Crystal & Symmetry & System & Method & Remark & Result & expt. \\
\hline
trigonal ReTa$_2$S$_4$Se$_2$ & P3m1 & - & DFT-LDA & - & D(E) averaged from about 0.2 eV below to about 0.2 eV above E$_F$ 0.756 states/eV per atom; spin polarisation near the Fermi level 2.95 %; max. atomic spin moment m$_s$ 0.260 μ_B & - \\
monoclinic WSeS & C2/m & C2/m atomic arrangement with 65% mixed pairs & HSE06+D3 & - & computed band gap E$_g$ 1.60 eV & WSeS (P3m1): optical gap 1.9 eV (film, 1 layer, 0 K, photoluminescence) \\
tetragonal Pt$_7$Ti & I4/mmm & biaxial ε$_∥$ = -0.5%, (001) plane & r²SCAN & - & volume per atom 15.2 Å^3/atom & - \\
SSeTeZn$_{3}$ & Imm2 & - & BLYP+D3(BJ) & - & bulk modulus K 57 GPa & - \\
hexagonal RaO & P6$_3$mc & - & HSEsol & - & transverse elastic wave velocity in the polycrystal 0.857 km/s; Debye temperature Θ$_D$ from the average sound velocity 95.91 K & - \\
cubic V$_4$Co$_3$MgO$_{12}$ & Im$\bar{3}$ & - & r²SCAN & doubtful & D(E) averaged from about 0.4 eV below to about 0.4 eV above E$_F$ 0.530 states/eV per atom; spin polarisation near the Fermi level 65.44 % & - \\
monoclinic Ta$_2$Hf$_3$N$_5$ & C2/m & biaxial ε$_∥$ = +3.6%, (001) plane & DFT-LDA & - & D(E) averaged from about 0.2 eV below to about 0.2 eV above E$_F$ 0.314 states/eV per atom & - \\
orthorhombic AgC$_2$N$_3$ & Pnma & - & r2SCAN+rVV10 & - & computed minimum direct band gap 3.951 eV & - \\